DFT results

ordered Ga0.5Al0.5N in P3m1, P3m1 order with 38% unlike pairs; SevenNet-0+D3(BJ) (machine-learned potential); mean atomic volume 10.9 Å³/atom
Cu1 Rb1 Te1 in P4/nmm, +1% biaxial strain in the (001) plane; PBE+D3; mean atomic volume 29.7 Å³/atom
Al1 Cd1 Cl1 S2 in P2/m; LDA; mean atomic volume 21.6 Å³/atom
Na2 Os1 Se4 in P-62m; PBE; mean atomic volume 22.5 Å³/atom
CdZn5S6 in P3m1; Stillinger-Weber (force field); mean atomic volume 20.6 Å³/atom
Nb1 O5 Ta1 in P2/m; PBE; mean atomic volume 17.8 Å³/atom
C2 Si1 W1 in P63mc; PET-OMat-S (machine-learned potential); mean atomic volume 11.7 Å³/atom
θ-Ga2Cu in P4/mmm; LDA; mean atomic volume 15.7 Å³/atom; vs experiment: volume 15.59 Å³/atom (diffraction)
F3 Ti1 in Pm-3m; PET-OMat-S (machine-learned potential); mean atomic volume 15.4 Å³/atom; vs experiment: F3 Ti1 (R-3c): volume 14.53 Å³/atom (diffraction)
tetragonal BaTiO3 in P4mm, -2.4% biaxial strain in the (001) plane; PET-MAD-S 1.6 (machine-learned potential); mean atomic volume 12.9 Å³/atom; vs experiment: unstrained BaTiO3 (P4mm): volume 12.86 Å³/atom (diffraction)
Pb1 Si1 in F-43m; PET-OMat-S (machine-learned potential); mean atomic volume 31.2 Å³/atom
Hf1 Mo1 S4 in C2/m; rev-vdW-DF2; mean atomic volume 19.6 Å³/atom
Bi2 Ge1 Se2 Te2 in Imm2; PET-OMat-S (machine-learned potential); mean atomic volume 32.5 Å³/atom
Mo1 S2 Se2 W1 in P3m1, at 1.5 GPa; PBE+D3(BJ); mean atomic volume 18.0 Å³/atom
O6 Sr2 Ti1 Zr1 in P4mm; PBEsol; mean atomic volume 13.1 Å³/atom
NbReSi in P-62m; PET-OMat-S (machine-learned potential); mean atomic volume 15.1 Å³/atom
Sn5Si3 in P3m1, -0.75% biaxial strain in the (0001) plane; MACE-MPA-0 (machine-learned potential); mean atomic volume 29.1 Å³/atom
Ga2 In6 S1 Te7 in Amm2, +1% uniaxial strain along [100]; PBE; mean atomic volume 31.9 Å³/atom
Sr2TaSnO6 in P4/mmm; LDA; mean atomic volume 13.2 Å³/atom
Co1 In1 Nb2 S2 in Pm; PBE; mean atomic volume 16.6 Å³/atom
F3 Hf2 N3 Pb2 in Pmmm; PBE; mean atomic volume 15.2 Å³/atom
h-MgO in P63/mmc, -1.6% biaxial strain in the (11-20) plane; rigid-ion Morse (force field); mean atomic volume 11.2 Å³/atom; vs experiment: unstrained MgO (Fm-3m): volume 9.34 Å³/atom (296 K, diffraction)
Fe1 Mn1 Ni6 in Fm-3m, -1.5% biaxial strain in the (001) plane; PBEsol; mean atomic volume 10.6 Å³/atom
Co1 Cu5 Ni4 in P-6m2, -0.75% biaxial strain in the (0001) plane; PBEsol (remark: doubtful); mean atomic volume 10.6 Å³/atom